{"formula": "double perovskite barium iron molybdenum oxide", "xc": "DFT-LDA", "magnetic moment per atom [μB per atom]": 0.40, "experimental value": "saturation moment per atom = 0.36 μB (powder, SQUID magnetometry)"}
{"formula": "Cd₃Tl", "sg": "R3̄m", "xc": "LAK", "theoretical E_gap [eV]": 0.00}
{"formula": "FeMn", "sg": "Pm-3m", "case": "at 10 GPa", "xc": "PET-OMat-S (machine-learned potential)", "remark": "without LO-TO splitting", "highest Γ-point phonon frequency [cm^-1]": 288}
{"formula": "Ca₂O", "sg": "R3̄m", "xc": "PBE+D3(BJ)", "remark": "without LO-TO splitting", "highest Γ-point phonon frequency [cm^-1]": 285}
{"formula": "Ta2VO6", "sg": "P42/mnm", "xc": "r²SCAN", "max. atomic spin moment ms [Bohr magnetons]": 2.500}
{"formula": "dibismuth tritelluride", "case": "free-standing 2D crystal", "xc": "PBE+D4", "remark": "without LO-TO splitting", "highest Γ-point phonon frequency [cm^-1]": 148}
{"formula": "WMo3", "sg": "Cmmm", "case": "-3% uniaxial strain along [010]", "xc": "PET-OMAD-S (machine-learned potential)", "energy relative to the unstrained structure [meV/atom]": 11.52, "axial stress under uniaxial loading (tensile positive) [GPa]": -7.975}
{"formula": "beryllium", "sg": "P6₃/mmc", "case": "+0.8% biaxial strain parallel to (0001)", "xc": "PET-MAD-S 1.6 (machine-learned potential)", "lowest Γ-point phonon frequency excluding acoustic modes (imaginary reported as negative) [cm^-1]": 462.0}